Computed values

Q: What does CHGNet 0.3.0+D3(BJ) (machine-learned potential) give for MgTa2O6 [C2/m]?
A: The softest optical mode frequency at q = 0 (negative if unstable) is -137.3 1/cm.

Q: What does PBEsol give for InSc2Al4N7 [R3m] (-2% biaxial strain in the (0001) plane)?
A: The electron effective mass is 0.42 m0.

Q: What does r2SCAN give for In2Ga3As2Bi3 [Imm2]?
A: The volume is 31 Å³/atom.

Task: estimate the r2SCAN result for Ge3SeTe2 [Pmmn] (-1.2% uniaxial strain along [100]).
Answer: longest Te–X distance (X = first-shell neighbor) 3.108 Å and average lateral strain 0.214 %

Q: What does PBEsol give for CdPbP2 [P-4m2]?
A: The ΔH_f is 0.1 eV/atom.

Q: What does rev-vdW-DF2 give for TiMo2S2Se4 [P3m1] (-2% uniaxial strain along [1-100])?
A: The volume is 20 Å³/atom.

Task: estimate the rev-vdW-DF2 result for Ba4Se3 [R-3m].
Answer: ΔH_f -1.8 eV/atom

Task: estimate the PET-OMat-S (machine-learned potential) result for anatase (TiO2) (+2% biaxial strain in the (001) plane).
Answer: volume 12 Å³/atom
Experiment gives unstrained TiO2 (I41/amd) a volume of 11.17 Å³/atom (diffraction).

Q: What does r2SCAN+rVV10 give for Cr2Cu5Ni [I4/mmm]?
A: The magnetic moment is 1.1 Bohr magnetons per atom.

Task: estimate the rigid-ion Morse (force field) result for beta-Al2TiO5 (+2% uniaxial strain along [001], other dimensions held) (remark: doubtful: it relaxed to a cell whose proportions differ from the given one's by over 8%).
Answer: E(ε) − E(0) 2.811 meV atom⁻¹ and axial stress under uniaxial loading (tensile positive) 4.228 GPa

Q: What does HISS give for Hf2RuGe [P21/m]?
A: The calculated VBM–CBM gap is 0.0 eV.

Q: What does r2SCAN give for Nb3MnO6 [P6322]?
A: The volume is 12 Å³/atom.
As measured, Nb3MnO6 (Immm) has a volume of 11.77 Å³/atom (298 K, diffraction).

Task: estimate the r2SCAN result for Ni2In-type MnFeGe [P63/mmc] (+2% uniaxial strain along [1-100]).
Answer: average DOS within approximately ±0.2 eV of the Fermi level 0.389 states/eV per atom, spin polarisation near the Fermi level 5.12 %, maximum local spin moment 3.449 μB, E(ε) − E(0) -47.59 meV atom⁻¹ and axial stress under uniaxial loading (tensile positive) 1.431 GPa

Task: estimate the HSE06 result for Hg3Be2S5 [R3m] (-1% uniaxial strain along [0001]).
Answer: calculated VBM–CBM gap 1.1 eV

Task: estimate the r2SCAN result for NbRh2Co [Ama2] (remark: without LO-TO splitting).
Answer: highest optical phonon frequency at Γ 263 1/cm

Task: estimate the MACE-MPA-0 (machine-learned potential) result for CsTlZn2Sb2 [P-3m1].
Answer: elastic stiffness coefficient c44 11.79 GPa, Poisson's ratio (Voigt–Reuss–Hill average) 0.273, longitudinal sound speed in the polycrystalline material 2.772 km/s, polycrystalline shear wave velocity 1.548 km/s and Debye temperature from elastic constants 158.4 K

Q: What does LDA give for Rb3NiO2 [P42/mnm] (spins alternating (001) planes)?
A: The magnetic moment is 0.0 Bohr magnetons per atom.

Q: What does PBEsol+D3 give for BSe [R-3m] (at 4 GPa)?
A: The electron effective mass is 0.32 m0.

Task: estimate the r2SCAN result for Bi2S3 [P21/m] (on the lattice of Bi2Se3).
Answer: hole effective mass (harmonic mean over directions) 1.486 m0 and median of the optical transition energies 3.691 eV

Q: What does r2SCAN give for Zr4PtIn2Ga [P4/mmm]?
A: The average DOS within approximately ±0.4 eV of the Fermi level is 0.675 states/eV per atom and the E − E(I4/mmm ordering) is -22.52 meV atom⁻¹.

Q: What does SevenNet-0 (machine-learned potential) give for LaYSiN2O2 [P3m1]?
A: The volume is 17 Å³/atom.

Q: What does MS-B86bl give for C6H4Br2O2Se [Pc] (at 1.5 GPa) (remark: doubtful)?
A: The hole effective mass (harmonic mean over directions) is 4.126 m0.

Task: estimate the r2SCAN result for BiTiF6 [R-3] (+1.5% uniaxial strain along [0001], other dimensions held).
Answer: magnetic moment 0.1 Bohr magnetons per atom

Task: estimate the LDA result for NaAgGa2Te4 [I-42m] (remark: doubtful: it includes the strain energy of another functional's geometry).
Answer: ΔH_f -0.3 eV/atom

Q: What does r2SCAN give for In6GaN7 [R3] (+1.2% uniaxial strain along [1-100])?
A: The volume is 15 Å³/atom.

Task: estimate the PBEsol result for BaPbO2 [P4/mmm].
Answer: elastic stiffness coefficient c13 53.26 GPa, elastic stiffness coefficient c33 166.3 GPa, elastic stiffness coefficient c44 34.47 GPa, Poisson's ratio (Voigt–Reuss–Hill average) 0.303, longitudinal sound speed in the polycrystalline material 4.134 km/s and polycrystalline shear wave velocity 2.197 km/s

Task: estimate the optB88-vdW result for Ir3Ag2Cu2 [I4mm].
Answer: volume 15 Å³/atom

Q: What does r2SCAN give for CdHgS2 [P21]?
A: The calculated VBM–CBM gap is 0.7 eV.

Task: estimate the rVV10 result for WMo2VSe8 [P3m1].
Answer: average DOS within approximately ±0.4 eV of the Fermi level 0.172 states/eV per atom, spin polarisation near the Fermi level -24.11 %, isotropic shear modulus μ (Hill approximation) 29.17 GPa, E_Hill 72.88 GPa, elastic stiffness coefficient c11 156.9 GPa and elastic stiffness coefficient c12 41.13 GPa

Q: What does rSCAN give for Sr3WS6 [C2/m] (remark: doubtful: it includes the strain energy of another functional's geometry)?
A: The ΔH_f is -1.5 eV/atom.

Q: What does HSE06+D3(BJ) give for Zr4S2Se5Te [P3m1] (-1.5% biaxial strain in the (0001) plane)?
A: The average DOS within approximately ±0.4 eV of the Fermi level is 0.152 states/eV per atom.

Q: What does TASK give for stannite-type Cu2CdSiTe4?
A: The electron effective mass is 0.24 m0.